At the DFT (PBEsol) level, CaGaSiH (space group #156) ((0001) biaxial strain, ε = -3%) shows a shear modulus (Hill average) of 48.99 GPa, a Young's modulus (Hill average) of 119.8 GPa, an elastic constant C11 of 195.2 GPa, an elastic constant C12 of 65.46 GPa and an elastic constant C13 of 31.36 GPa. At the DFT (r2SCAN) level, B2 ZnAu (space group Pm-3m) (remark: doubtful) shows a mean Fermi velocity of 16.77 10⁵ m/s. At the DFT (PBEsol) level, ReB2-type osmium diboride shows a density of 13.04 g/cm³, a mean distance to the nearest neighbour of 1.974 Å, a lattice constant a of 2.921 Å, a lattice constant c of 7.301 Å and a mean distance from the Os site to its 8 nearest neighbours of 2.215 Å. As measured, it has a = 2.916, c = 7.376 Å (powder X-ray diffraction). As measured, OsB2 (Pmmn) has a density of 12.828 g/cm³ (X-ray). According to DFT (PBEsol), fcc niobium dihydride (uniaxial [001] strain of -1.2%) has a resistivity times mean free path, ρλ (in the basal plane) of 7.810 10⁻¹⁶ Ω m², a resistivity times mean free path, ρλ (along c) of 8.399 10⁻¹⁶ Ω m², an energy relative to the unstrained cell of 0.666 meV/atom and a uniaxial stress, positive in tension of -2.322 GPa. According to BLYP, AgSn (space group #164) has a density of states within about 0.2 eV of the Fermi level of 0.429 states/eV per atom. At the PET-MAD-S 1.6 (machine-learned potential) level, MgIn2S4 (space group Fd-3m) shows a mean lattice thermal conductivity at 300 K of 6.433 W/(m K) and a mean lattice thermal conductivity at 300 K with a single isotope of each element of 6.450 W/(m K). According to TPSS, orthorhombic calcium chloride (space group #58) (remark: doubtful) has a mean electron effective mass of 0.96 m_e. At the DFT (PBEsol) level, hcp cadmium (at 4 GPa) (remark: doubtful: the cell's symmetry or starting geometry may have kept it from a lower structure) shows a density of states within about 0.2 eV of the Fermi level of 0.295 states/eV per atom and a mean Fermi velocity of 11.45 10⁵ m/s. At the rigid-ion Morse (force field) level, gahnite (zinc aluminate) shows a volume of 9.3 Å³/atom. In the lab, it shows a volume of 9.46 Å³/atom (diffraction). According to WC, boron subphosphide (space group #166) has a hole mass (harmonic mean over directions) of 0.717 m_e. According to DFT (PBEsol), ruthenium (at 4.5 GPa) has a density of states within about 0.2 eV of the Fermi level of 0.748 states/eV per atom, a mean Fermi velocity of 7.111 10⁵ m/s, a shear modulus (Hill average) of 223.8 GPa, a Young's modulus (Hill average) of 558.9 GPa, an elastic constant C11 of 661.5 GPa and an elastic constant C12 of 224.9 GPa. In the lab, Ru (P63/mmc) at ambient pressure shows a Young's modulus of 422 GPa (annealed). In the lab, Ru (hcp, P63/mmc) at ambient pressure shows a C11 of 562.6 GPa (single crystal, 298 K, adiabatic). In the lab, Ru (hexagonal, P63/mmc) at ambient pressure shows a shear modulus of 170 GPa (293 K) and a C12 of 187.4 GPa (single crystal, 293 K, ultrasonic). According to HSE06@PBE, antifluorite beryllium carbide ((001) biaxial strain, ε = +3%) has a calculated smallest direct gap of 4.495 eV. According to r2SCAN+SOC, GaB2N2P (space group P3m1) has a calculated smallest direct gap of 1.448 eV. At the DFT (PBEsol) level, Ti₂AlC MAX phase (space group #194) ((0001) biaxial strain, ε = -0.75%) shows a volume of 13.5 Å³/atom. According to DFT (PBE), VNbCO (space group #156) has a density of states within about 0.2 eV of the Fermi level of 0.450 states/eV per atom and a mean Fermi velocity of 3.065 10⁵ m/s. According to GW (G0W0 from PBE), rock-salt SrSe (space group Fm-3m) (-3.6% biaxial strain in the (001) plane) has a calculated smallest direct gap of 3.882 eV. In the lab, unstrained SrSe (NaCl type, Fm-3m) shows a smallest direct gap of 4.47 eV (single crystal, 2 K, direct gap at X point). At the GW (G0W0 from PBE) level, TiSiC₂ (space group #115) ((110) biaxial strain, ε = -1%) shows a calculated band gap of 0.82 eV. According to DFT (PBEsol), HfV2N3 (space group P-3m1) has a density of 9.445 g/cm³, a mean distance to the nearest neighbour of 2.095 Å, a lattice constant a of 3.014 Å, a lattice constant c of 7.204 Å and a mean distance from the V site to its 6 nearest neighbours of 2.077 Å. At the DFT (PBEsol) level, WRu₂Pt (space group #225) (remark: without LO-TO splitting) shows a highest zone-center phonon frequency of 183 cm-1. At the MACE-MPA-0 (machine-learned potential) level, C54 titanium disilicide (at 6 GPa) shows a volume of 13.4 Å³/atom. In experiments on TiSi2 (Fddd) at ambient pressure, the volume is 14.14 Å³/atom (diffraction). According to DFT (PBEsol), diyttrium carbide (space group #166) ((0001) biaxial strain, ε = -1%) has a volume of 22.0 Å³/atom. Measurements on unstrained Y2C (R-3m) find a volume of 22.71 Å³/atom (diffraction). At the DFT (r2SCAN) level, TiWCuAl (space group #216) shows a phonon-limited resistivity at 300 K of 73.4 μΩ cm. According to PET-OMat-S (machine-learned potential), Ge₂SiC (space group #115) ((001) biaxial strain, ε = -3%) has a volume of 16.2 Å³/atom. At the PET-MAD-S 1.6 (machine-learned potential) level, GaScAl2N4 (space group R-3m) shows a shear modulus (Hill average) of 172.5 GPa, a Young's modulus (Hill average) of 417.4 GPa, an elastic constant C11 of 513.1 GPa, an elastic constant C12 of 131.9 GPa, an elastic constant C13 of 76.07 GPa and an elastic constant C33 of 564.5 GPa.